{"compound": "orthorhombic Mo₃TaS₈", "space_group": "Pmm2", "method": "r²SCAN+D3(BJ)", "lattice constant a [Å]": 3.214, "lattice constant b [Å]": 12.20, "lattice constant c [Å]": 5.569, "density [g/cm³]": 5.516, "mean distance to the nearest neighbour [Å]": 2.411, "shortest distance from Ta to its first shell of neighbours [Å]": 2.430}
{"compound": "hexagonal RhMnGe", "space_group": "P-62m", "system": "-3% uniaxial strain along [1-100]", "observed": "unstrained RhMnGe (C22 type, P-62m): a = 6.55, c = 3.56 Å", "method": "DFT (PBEsol)", "lattice constant a [Å]": 6.345, "lattice constant c [Å]": 3.616, "density [g/cm³]": 8.945, "mean distance to the nearest neighbour [Å]": 2.480, "shortest distance from Rh to its first shell of neighbours [Å]": 2.404, "longest distance from Rh to its first shell of neighbours [Å]": 2.452}
{"compound": "orthorhombic Zr₂PbBaO₆", "space_group": "Pmm2", "system": "-0.8% uniaxial strain along [001]", "method": "DFT (PBEsol)", "lattice constant a [Å]": 4.175, "lattice constant b [Å]": 8.343, "lattice constant c [Å]": 4.168, "density [g/cm³]": 7.125, "mean distance to the nearest neighbour [Å]": 2.181, "shortest distance from Zr to its first shell of neighbours [Å]": 2.011}
{"compound": "hexagonal Ga₃MnLa₁₀", "space_group": "P6₃/mmc", "method": "DFT (PBE)", "lattice constant a [Å]": 10.16, "lattice constant c [Å]": 9.691}
{"compound": "tetragonal NbTiSr₂O₆", "space_group": "P4/mmm", "method": "DFT (PBEsol)", "lattice constant a [Å]": 3.963, "lattice constant c [Å]": 7.916, "density [g/cm³]": 5.502, "mean distance to the nearest neighbour [Å]": 2.124, "shortest distance from O to its first shell of neighbours [Å]": 1.966, "longest distance from O to its first shell of neighbours [Å]": 1.992}
{"compound": "rhombohedral ordered Zr₀.₈Ti₀.₂N", "space_group": "R-3m", "system": "+0.5% biaxial strain in the (0001) plane", "method": "DFT (PBEsol)", "lattice constant a [Å]": 3.195, "lattice constant c [Å]": 38.65, "density [g/cm³]": 7.039, "mean distance to the nearest neighbour [Å]": 2.240, "shortest distance from Zr to its first shell of neighbours [Å]": 2.258, "longest distance from Zr to its first shell of neighbours [Å]": 2.277}
{"compound": "cubic Hf₃N₄", "observed": "a = 6.702 Å (powder), density 13.06 g/cm³ (cubic (c-Hf3N4))", "method": "DFT (PBE)", "lattice constant a [Å]": 6.710, "density [g/cm³]": 13.00, "mean distance to the nearest neighbour [Å]": 2.208, "shortest distance from N to its first shell of neighbours [Å]": 2.208, "longest distance from N to its first shell of neighbours [Å]": 2.617}
{"compound": "monoclinic AlGa₂N₃", "space_group": "Cm", "system": "-1.5% uniaxial strain along [100]", "method": "DFT (PBEsol)", "lattice constant a [Å]": 11.45, "lattice constant b [Å]": 3.168, "lattice constant c [Å]": 7.526, "density [g/cm³]": 5.254, "mean distance to the nearest neighbour [Å]": 1.910, "shortest distance from Ga to its first shell of neighbours [Å]": 1.928}
{"compound": "cubic BiCs₃", "space_group": "Fm-3m", "system": "at 2 GPa", "observed": "BiCs3 (phase not stated) at ambient pressure: density 5 g/cm³ (X-ray density)", "method": "DFT (PBEsol)", "lattice constant a [Å]": 8.781, "density [g/cm³]": 5.961, "mean distance to the nearest neighbour [Å]": 3.802, "mean distance from the Bi site to its 8 nearest neighbours [Å]": 3.802}
{"compound": "TiAl3O6", "space_group": "R3", "method": "DFT (PBEsol)", "lattice constant a [Å]": 4.887, "lattice constant c [Å]": 13.26, "density [g/cm³]": 4.083, "mean distance to the nearest neighbour [Å]": 1.886, "shortest distance from O to its first shell of neighbours [Å]": 1.862, "longest distance from O to its first shell of neighbours [Å]": 2.107}
{"compound": "monoclinic TaAg₃Eu₂N₄", "space_group": "C2/c", "method": "PBE+U", "lattice constant a [Å]": 12.37, "lattice constant b [Å]": 6.033, "lattice constant c [Å]": 10.96, "β of the conventional cell [°]": 117.3}
{"compound": "AuAg9In2", "space_group": "Cmmm", "method": "DFT (r2SCAN)", "lattice constant a [Å]": 5.829, "lattice constant b [Å]": 17.69, "lattice constant c [Å]": 4.200, "density [g/cm³]": 10.71, "mean distance to the nearest neighbour [Å]": 2.905, "shortest distance from In to its first shell of neighbours [Å]": 2.914}
{"compound": "Fe", "space_group": "I4/mmm", "observed": "Fe (α (bcc), Im-3m): density 7.86 g/cm³", "method": "DFT (PBE)", "lattice constant a [Å]": 2.419, "lattice constant c [Å]": 3.680, "density [g/cm³]": 8.615, "mean distance to the nearest neighbour [Å]": 2.419}
{"compound": "In3Cu5O4", "space_group": "Cm", "method": "DFT (r2SCAN)", "lattice constant a [Å]": 5.932, "lattice constant b [Å]": 6.217, "lattice constant c [Å]": 10.30, "density [g/cm³]": 6.348, "mean distance to the nearest neighbour [Å]": 1.924, "β of the conventional cell [°]": 90.69}
{"compound": "WMoS3Se", "space_group": "Cm", "system": "+1.5% biaxial strain in the (100) plane", "method": "r²SCAN+D3(BJ)", "lattice constant a [Å]": 12.57, "lattice constant b [Å]": 3.251, "lattice constant c [Å]": 5.630, "density [g/cm³]": 6.636, "mean distance to the nearest neighbour [Å]": 2.432, "shortest distance from W to its first shell of neighbours [Å]": 2.407}
{"compound": "tetragonal SnTiBa₂O₆", "space_group": "P4/mmm", "method": "DFT (PBEsol)", "lattice constant a [Å]": 5.732, "lattice constant c [Å]": 4.073, "density [g/cm³]": 6.667, "mean distance to the nearest neighbour [Å]": 2.169, "shortest distance from Ba to its first shell of neighbours [Å]": 2.866, "longest distance from Ba to its first shell of neighbours [Å]": 2.874}
{"compound": "orthorhombic Sn₂AuNi₅", "space_group": "Amm2", "system": "-3% uniaxial strain along [010]", "method": "DFT (PBEsol)", "lattice constant a [Å]": 4.348, "lattice constant b [Å]": 5.317, "lattice constant c [Å]": 9.215, "density [g/cm³]": 11.35, "mean distance to the nearest neighbour [Å]": 2.572, "shortest distance from Ni to its first shell of neighbours [Å]": 2.560}
{"compound": "monoclinic Nb₄Ta₂HfN₇", "space_group": "Cm", "system": "+0.5% biaxial strain in the (001) plane", "method": "DFT (PBE)", "lattice constant a [Å]": 10.42, "lattice constant b [Å]": 3.119, "lattice constant c [Å]": 9.547, "density [g/cm³]": 10.87, "mean distance to the nearest neighbour [Å]": 2.188, "shortest distance from Ta to its first shell of neighbours [Å]": 2.117}
{"compound": "WS₂", "system": "2D sheet", "method": "DFT (PBEsol)", "lattice constant a [Å]": 3.145, "mean distance to the nearest neighbour [Å]": 2.399, "height between the outermost atoms [Å]": 3.137}
{"compound": "cubic ordered GaP₀.₂₅Sb₀.₇₅", "space_group": "P-43m", "method": "DFT (PBEsol)", "lattice constant a [Å]": 5.942, "density [g/cm³]": 5.345, "mean distance to the nearest neighbour [Å]": 2.502}
{"compound": "monoclinic ordered Na₀.₅Li₀.₅WO₂", "space_group": "C2/m", "system": "+3% uniaxial strain along [010]", "method": "DFT (PBEsol)", "lattice constant a [Å]": 11.16, "lattice constant b [Å]": 2.903, "lattice constant c [Å]": 5.031, "density [g/cm³]": 9.475, "mean distance to the nearest neighbour [Å]": 2.113, "shortest distance from W to its first shell of neighbours [Å]": 2.089}
{"compound": "hexagonal Li₃P", "observed": "a = 4.26, c = 7.58 Å (Na3As type), density 1.43 g/cm³ (Na3As type, 298 K)", "method": "DFT (PBE)", "lattice constant a [Å]": 4.246, "lattice constant c [Å]": 7.584, "density [g/cm³]": 1.453, "mean distance to the nearest neighbour [Å]": 2.485, "shortest distance from Li to its first shell of neighbours [Å]": 2.451, "longest distance from Li to its first shell of neighbours [Å]": 2.762}
{"compound": "rhombohedral Hf₃SSe₅", "space_group": "R3", "system": "+1% biaxial strain in the (0001) plane", "method": "r²SCAN+D3(BJ)", "lattice constant a [Å]": 6.511, "lattice constant c [Å]": 18.41, "density [g/cm³]": 7.093, "mean distance to the nearest neighbour [Å]": 2.611, "shortest distance from S to its first shell of neighbours [Å]": 2.541, "longest distance from S to its first shell of neighbours [Å]": 2.541}
{"compound": "orthorhombic Co₃SiP₂", "space_group": "Cmc2₁", "method": "DFT (PBE)", "lattice constant a [Å]": 9.803, "lattice constant b [Å]": 5.914, "lattice constant c [Å]": 4.983}